First-principles data

Calculations on TlGaBi2 (P-4m2) with DFT (LDA) (remark: doubtful) yield a density of states within about 0.2 eV of the Fermi level of 0.303 states/eV per atom.
With PBE+D3(BJ), we obtain for Cd4TeS3 (P-43m) (+2.4% uniaxial strain along [111]) an electron effective mass of 0.09 electron masses.
With PET-MAD-S 1.6+D3(BJ) (machine-learned potential), we obtain for YSc2Al2N5 (R3m) (-2% biaxial strain in the (0001) plane) an energy relative to the unstrained cell of 14.34 meV/atom and a mean in-plane stress, positive in tension of -11.41 GPa.
Calculations on Ir2Se3 (Pbcn) (-1.5% biaxial strain in the (001) plane) with DFT-r2SCAN yield a computed smallest direct gap of 0.528 eV.
With SevenNet-0 (machine-learned potential), we obtain for HfSiC2 (P63mc) a shear modulus (Hill average) of 68.30 GPa, a Young's modulus (Hill average) of 183.2 GPa, an elastic constant C11 of 313.2 GPa, an elastic constant C12 of 146.4 GPa, an elastic constant C13 of 145.8 GPa and an elastic constant C33 of 244.5 GPa.
With DFT-PBEsol, we obtain for LaBi2 (Cmce) (+1% biaxial strain in the (010) plane) a lattice constant a of 6.618 Å, a lattice constant b of 6.421 Å, a lattice constant c of 18.23 Å, a density of 9.546 g/cm³, a mean distance to the nearest neighbour of 3.185 Å and a shortest distance from La to its first shell of neighbours of 3.260 Å.
Calculations on B2NSb (P3m1) with DFT-PBE yield a density of 5.343 g/cm³, a mean distance to the nearest neighbour of 1.795 Å, a lattice constant a of 3.228 Å, a lattice constant c of 5.420 Å and a mean distance from the Sb site to its 4 nearest neighbours of 2.202 Å.
Calculations on Ti2RuFeO6 (R3) with PET-MAD-S 1.6 (machine-learned potential) yield a volume of 9.8 Å³ per atom.
Calculations on wurtzite GaP (P63mc) (+2% biaxial strain in the (10-10) plane, other dimensions held) with GFN1-xTB (tight binding) (remark: without LO-TO splitting) yield a highest zone-center phonon of 291 cm⁻¹. As measured, unstrained GaP (F-43m) has a highest zone-centre phonon of 366 cm⁻¹ (300 K, infrared reflectivity).
Calculations on CrAlB3 (Cm) (-2% biaxial strain in the (001) plane) with SCAN yield a computed band gap of 0.00 eV.
With AM05, we obtain for TiO2 (Fm-3m) (on the lattice of ZrO2) an electron effective mass of 0.87 electron masses. Measurements on unstrained TiO2 (anatase, I41/amd) find an electron mass of 1 m_e (approximate).
With DFT-r2SCAN, we obtain for Sr2Ca2As2O (Cmm2) (-2% biaxial strain in the (100) plane) a computed smallest direct gap of 1.671 eV.
With PET-OMat-S (machine-learned potential), we obtain for Zr3CN (R-3) (-2% biaxial strain in the (0001) plane) an energy relative to the unstrained cell of 12.71 meV/atom and a mean in-plane stress, positive in tension of -7.179 GPa.
Calculations on TiMoB3 (Cmcm) with SevenNet-0 (machine-learned potential) yield a volume of 9.5 Å³ per atom.
With PW91, we obtain for Fe2Co2PdNi3 (Pmm2) a computed band gap of 0.00 eV.
With SevenNet-0 (machine-learned potential), we obtain for Cd7SSe2Te4 (Cm) (-1.6% biaxial strain in the (001) plane) a volume of 32.6 Å³ per atom.
Calculations on Mg5ZnS6 (C2/m) (-1% uniaxial strain along [100]) with DFT-PBEsol yield a volume of 17.0 Å³ per atom.
Calculations on Pb2SnTiO6 (R3m) with DFT-PBEsol yield a density of 8.676 g/cm³, a mean distance to the nearest neighbour of 2.070 Å, a lattice constant a of 5.666 Å, a lattice constant c of 13.98 Å and a shortest distance from Pb to another atom of 2.464 Å.
Calculations on MnFeCo2Pt2Ni2 (P4/mmm) (+2.4% biaxial strain in the (001) plane) with DFT-PBE yield a magnetic moment of 1.40 μB per atom.
Calculations on PdZnAl (F-43m) with DFT-PBE (remark: without LO-TO splitting) yield a highest zone-center phonon of 232 cm⁻¹.
With HSE03, we obtain for K2CuAsCl6 (Fm-3m) a computed smallest direct gap of 2.588 eV.
Calculations on GeMoS4 (Imma) with DFT-PBEsol yield a computed band gap of 0.00 eV.
With DFT-PBE, we obtain for Li3FeF6 (R-3) a formation energy of -2.65 eV per atom.
Calculations on Mg4As2O9 (P-3c1) (P-3c1 order with 50% unlike pairs) with optB86b-vdW (remark: doubtful: it includes the strain energy of another functional's geometry) yield a formation energy of -2.29 eV per atom.
Calculations on HfNb2MoN4 (P2/m) with WC yield a formation energy of -1.34 eV per atom.
Calculations on Sr2ZrPbO6 (Pmm2) with DFT-PBEsol yield a formation energy of -2.53 eV per atom.
With PBE+D3(BJ), we obtain for Mg4CuO5 (I4/m) a computed band gap of 0.00 eV.
Calculations on an isolated sheet of In2TeSe (+1.5% biaxial strain in its plane) with DFT-r2SCAN (remark: without LO-TO splitting) yield a highest zone-center phonon of 207 cm⁻¹.
Calculations on Ga2PSb (R3m) (+1% biaxial strain in the (0001) plane) with DFT-PBE yield a computed band gap of 0.00 eV.
Calculations on HfZr2SiO8 (Amm2) (on the lattice of HfZr2TiO8) with LAK (remark: doubtful) yield a hole mass (harmonic mean over directions) of 2.999 m_e.
With DFT-PBEsol, we obtain for CsCl-type ScAl (+4.5% biaxial strain in the (111) plane, other dimensions held) a lowest optical phonon at the zone centre (negative if imaginary) of 234.6 cm⁻¹.
With PBE+D3(BJ), we obtain for Sb2Se3 (Pnma) (+2% uniaxial strain along [010]) (remark: doubtful) an electron effective mass of 0.27 electron masses. In the lab, unstrained Sb2Se3 (Pnma) shows an electron mass of 2.2 m_e.